First-principles data

formula & space group & case & observed & method & remark & result \\
\hline
PdHf$_{2}$ & I4/mmm, no. 139 & - & - & r²SCAN & - & enthalpy of formation -0.52 eV per atom \\
SrGe2O5 & P-1 & - & - & r²SCAN & - & clamped-ion permittivity ε$_{∞}$ computed with the r2SCAN functional 3.56 \\
MnZrS2 & P63/mmc & - & - & r²SCAN & - & theoretical density 5.02 g cm⁻³; signed distance to the hull of all other phases (positive above) 37 meV atom⁻¹; E$_{coh}$ per atom 5.16 eV per atom; DOS at E$_{F}$ 0.07 per eV per atom \\
O3-type sodium chromium oxide & - & - & - & HSE & - & redshift of the HSE06 gap E$_{g}$ upon FM alignment of the moments 0.49 eV; E$_{g}$ (HSE06, FM) 4.40 eV \\
Ni$_{2}$Cu$_{3}$S$_{12}$ & P2/m, no. 10 & - & - & r2SCAN+rVV10 & the magnetic order is undecided & maximum local moment m$_{max}$ 1.03 μ_B; magnetisation μ$_{0M}$ 0.09 T; absolute value of the spin polarization at E$_{F}$ 24 %; ferromagnetic stabilization energy relative to the lowest competing magnetic order 1 meV per magnetic atom \\
Al$_{2}$RuFe & I4/mmm, no. 139 & - & - & r²SCAN & - & maximum local moment m$_{max}$ 2.42 μ_B; magnetisation μ$_{0M}$ 0.00 T; absolute value of the spin polarization at E$_{F}$ 0.0 %; ferromagnetic stabilization energy relative to the lowest competing magnetic order -44 meV per magnetic atom \\
SrZn2P2 & P-3m1 & - & optical gap = 1.7 eV (an indirect gap, at an unstated temperature, from a diffuse-reflectance Tauc plot, on a powder) & r2SCAN+rVV10 & - & calculated band gap 1.05 eV \\
GaMnO$_{3}$ & C2/m, no. 12 & - & - & r2SCAN+U+rVV10 & - & maximum local moment m$_{max}$ 3.37 μ_B; magnetisation μ$_{0M}$ 0.00 T; ferromagnetic stabilization energy relative to the lowest competing magnetic order -26.1 meV per magnetic atom \\
ZrMo$_{2}$O$_{8}$ (zirconium(IV) molybdate) & P$\bar{3}$m1, no. 164 & - & ZrMo2O8 (C2/c): volume = 13.00 Å³/atom (diffraction) & r²SCAN & - & volume per atom 16.7 Å³/atom \\
CsCl-type BeRh & - & - & - & the RPA on formation and cohesion (on PBEsol's orbitals) & - & RPA energy of formation ΔE$_{f}$ -0.60 eV per atom; cohesive energy in the random-phase approximation 4.90 eV per atom \\
CoBa$_{2}$O$_{3}$I & Cmcm, no. 63 & - & - & r2SCAN+U+rVV10 & - & theoretical density 5.82 g cm⁻³; signed distance to the hull of all other phases (positive above) -17 meV atom⁻¹ \\
ordered Hf$_{1.5}$Zr$_{0.5}$Ni & Fmm2, no. 42 & - & - & GGA-PBE & - & enthalpy of formation -0.33 eV per atom \\
CdPO$_{3}$F & R$\bar{3}$, no. 148 & - & - & r2SCAN+rVV10 & - & calculated E$_{g}$^dir 4.35 eV \\
Pd4CuHg2Sn & Cmmm & - & - & r²SCAN & - & total magnetic moment per atom 0.00 μB per atom \\
VLiNa$_{2}$O$_{4}$ & Pc, no. 7 & - & - & GGA-PBE & - & enthalpy of formation -2.25 eV per atom \\
AuRb$_{3}$H$_{5}$ & I4/mcm, no. 140 & - & - & r²SCAN & - & volume per atom 20.8 Å³/atom \\
rhombohedral caesium lead fluoride & - & - & - & G0W0 with spin-orbit coupling & - & calculated band gap 5.15 eV \\
V$_{5}$Li$_{2}$F$_{12}$ & R$\bar{3}$, no. 148 & - & - & r2SCAN+rVV10 & the magnetic order is undecided & maximum local moment m$_{max}$ 2.27 μ_B; ferromagnetic stabilization energy relative to the lowest competing magnetic order -93 meV per magnetic atom \\
ZrScNa$_{3}$Se$_{5}$ & Cm, no. 8 & gap: HSE06, wavelength: 589, thickness: 500 & - & r²SCAN & - & calculated Kane parameter E$_{p}$ for the transition across the lowest direct bandgap 0.13 eV \\
Li2CaGe & F-43m & - & - & r²SCAN & - & calculated E$_{g}$^dir 1.20 eV \\
Co$_{4}$Ta$_{3}$Si$_{2}$ & Cm, no. 8 & - & - & r²SCAN & - & volume per atom 12.6 Å³/atom \\
Cu$_{2}$Co & P$\bar{3}$m1, no. 164 & double counting: fixed, kelvin: 600 & - & PBEsol+DMFT at 600 K with a fixed double counting, paramagnetic & - & DMFT bandgap E$_{g}$ in the PM phase 0.0 eV; DMFT quasiparticle mass enhancement m*/m$_{b}$ 2.0; linear specific-heat coefficient γ (DMFT, per f.u.) 16.1 mJ/(mol K²); largest screened local moment along one axis from paramagnetic DMFT 0.8 μ_B; largest DMFT instantaneous local moment m$_{inst}$ along the spin quantisation axis 1.61 μ_B \\
AlF3 & Im-3 & - & AlF3 (R-3c): band gap = 11.0 eV (approximate value) & r²SCAN & - & calculated E$_{g}$^dir 8.95 eV \\
Rb$_{2}$HfF$_{6}$ (rubidium hexafluorohafnate(IV)) & Cmcm, no. 63 & - & Rb2HfF6 (P-3m1): volume = 17.43 Å³/atom (diffraction) & r²SCAN & - & volume per atom 15.7 Å³/atom \\
SnInLiO$_{4}$ & Imma, no. 74 & - & - & r²SCAN & - & volume per atom 12.7 Å³/atom \\
AlLiSi$_{2}$N$_{4}$ & Pc, no. 7 & - & - & HSE & - & calculated band gap 6.02 eV \\
Mn$_{2}$GeP & P$\bar{6}$m2, no. 187 & - & - & r²SCAN & - & maximum local moment m$_{max}$ 3.18 μ_B; magnetisation μ$_{0M}$ 0.00 T; absolute value of the spin polarization at E$_{F}$ 0.0 %; ferromagnetic stabilization energy relative to the lowest competing magnetic order -39 meV per magnetic atom \\
MnAsO$_{4}$ (manganese(III) arsenate) & I4$_{1}$md, no. 109 & - & - & r2SCAN+rVV10 & - & theoretical density 5.53 g cm⁻³; signed distance to the hull of all other phases (positive above) 65 meV atom⁻¹; E$_{coh}$ per atom 4.63 eV per atom; DOS at E$_{F}$ 0.15 per eV per atom \\
MnPd2F6 & P2 & - & - & r2SCAN+U & - & maximum local moment m$_{max}$ 4.19 μ_B; magnetisation μ$_{0M}$ 0.00 T; ferromagnetic stabilization energy relative to the lowest competing magnetic order -76 meV per magnetic atom \\
W$_{3}$Ag$_{2}$O$_{10}$ & Fmm2, no. 42 & - & - & the learned potential PET-MAD, at its own relaxed structure and not DFT's & - & equilibrium volume predicted by a machine-learned interatomic potential 12.36 Å³/atom; formation energy ΔE$_{f}$ with structures relaxed and evaluated by a machine-learned interatomic potential -1.801 eV per atom; ΔE$_{MLIP}$ vs. competing phases (all phases MLIP-relaxed) 97 meV atom⁻¹ \\
Cu$_{9}$Ni$_{6}$Li$_{5}$ & R$\bar{3}$m, no. 166 & - & - & r²SCAN & - & volume per atom 11.2 Å³/atom \\
Sr2PbFeO6 & I4/m & - & - & r2SCAN+U & - & volume per atom 13.1 Å³/atom \\